| formula | symmetry | case | expt. | theory | remark | result |
|---|---|---|---|---|---|---|
| tetragonal NbMoCo₆ | P4/mmm | - | - | MACE-MPA-0 (machine-learned potential) | - | frequency of the lowest Γ-point optical mode (negative values denote imaginary frequencies) 105.9 cm⁻¹ |
| γ-Ge₃N₄ | - | (110) in-plane biaxial strain of -0.8% | unstrained Ge3N4 (Fd-3m): refractive index 2.4 (Brillouin scattering combined with laser ultrasonics) | mBJ | - | strong-absorption edge at α = 10 × 10⁴ cm⁻¹ 5.292 eV; reflectance (589 nm) 15.78 %; refractive index at 589 nm 2.318; extinction coefficient k at 589 nm 0.000; refractive index at 193 nm 2.962; extinction coefficient k at 193 nm 0.553 |
| Ba2BiPbS6 | P4/mmm | - | - | SCAN+rVV10 | - | reflectance (589 nm) 24.52 %; refractive index at 589 nm 2.394; extinction coefficient k at 589 nm 1.081; refractive index at 193 nm 1.369; extinction coefficient k at 193 nm 1.676 |
| tetragonal Na₂MgSiS₄ | I4̄2m | cell parameters taken from Na₂MgGeS₄ | - | PET-MAD-S 1.6+D3(BJ) (machine-learned potential) | - | isotropic shear modulus μ (Hill approximation) 16.21 GPa; aggregate Young's modulus Y (VRH) 42.02 GPa; elastic stiffness coefficient c11 51.84 GPa; elastic stiffness coefficient c12 23.17 GPa; elastic stiffness coefficient c13 13.87 GPa; elastic stiffness coefficient c33 115.7 GPa |
| CaCuSb2 | P4/nmm | - | - | HSEsol | - | calculated band gap 0.0 eV |
| tetragonal Ba₃Sc₂Cu₂O₅S₂ | I4/mmm | (110) in-plane biaxial strain of -1% | - | r2SCAN | - | directionally averaged hole effective mass (harmonic mean) 1.242 m0; ΔE vs. the undeformed cell 2.119 meV atom⁻¹; average of the two in-plane principal stresses (tension taken as positive) -1.831 GPa |
| trigonal LiIrS₂ | P3̄m1 | - | - | LDA | without LO-TO splitting | top zone-centre optical mode 367 cm⁻¹ |
| trigonal Sc₂Te | P3̄m1 | - | - | rev-vdW-DF2 | - | formation energy -0.6 eV/atom |
| tetragonal ZnY₂SnN₄ | I4̄2m | - | - | SevenNet-0 (machine-learned potential) | - | formation energy -0.7 eV/atom |
| monoclinic PbSnZn₂Te₄ | C2/m | - | - | r2SCAN | - | calculated band gap 0.0 eV |
| triclinic Zn₅Te₂SSe₂ | P1 | ordered P1 structure with 39% unlike-atom pairs | - | r²SCANh | - | calculated band gap 2.2 eV |
| tetragonal HfZrIr₂Co₂In₂ | P4̄m2 | (001) in-plane biaxial strain of -0.8% | - | r2SCAN | - | average DOS within approximately ±0.2 eV of the Fermi level 0.316 states/eV per atom; electron spin polarization in an energy window around EF 75.84 %; largest atomic spin magnetic moment 1.388 μB; local orbital moment on the most magnetic species 0.033 μB; average of the two in-plane principal stresses (tension taken as positive) -1.761 GPa |
| Cu2Ge | Pnma | - | - | WC | doubtful: it includes the strain energy of another functional's geometry | E − E(Fm3̄m) -112.4 meV atom⁻¹ |
| orthorhombic VRhCoIr | Pmmm | (001) in-plane biaxial strain of +0.8% | - | PBEsol | - | V/N 13 A^3/atom |
| C13H9BrN2O2Te | P21/c | - | - | r²SCAN+D3(BJ)-ATM | - | V/N 11 A^3/atom |
| tetragonal MgIr₂Sn₂ | P4/nmm | - | - | HSE12s | - | V/N 20 A^3/atom |
| trigonal Ba₂Cu₆In | P3̄m1 | - | - | PBEsol | - | V/N 20 A^3/atom |
| rhombohedral CsNa₂Au₃Sb₂ | R3̄m | - | - | HSE06 | - | formation energy -0.5 eV/atom |
| tetragonal TaPt₂Ni | I4/mmm | - | - | r²SCAN-L | - | V/N 15 A^3/atom |
| Nb3In | Pm-3n | -0.75% uniaxial strain along [110] | unstrained Nb3In (Pm-3n): band gap 0 eV (a metal, no gap) | MS1 | - | calculated band gap 0.0 eV |
| ilmenite-type ZnTiO₃ | R3̄ | uniaxial strain ∥ [0001]: -0.5% | - | rigid-ion Morse (force field) | - | ΔE vs. the undeformed cell 0.201 meV atom⁻¹; applied uniaxial stress (σ > 0 for tension) -1.255 GPa |
| orthorhombic Pd₃Au₃In₂ | Pmmm | - | - | PBEsol | - | V/N 17 A^3/atom |
| rhombohedral SrPbH₆ | R3̄ | - | - | PET-MAD-S 1.6 (machine-learned potential) | - | elastic stiffness coefficient c44 1.77 GPa; νH 0.358; polycrystalline longitudinal sound velocity 3.013 km s⁻¹; polycrystalline transverse sound velocity 1.416 km s⁻¹; Debye temperature derived from elastic moduli 206.8 K |
| tetragonal PdNiAu₆ | I4/mmm | (001) in-plane biaxial strain of +2% | - | LDA | - | calculated band gap 0.0 eV |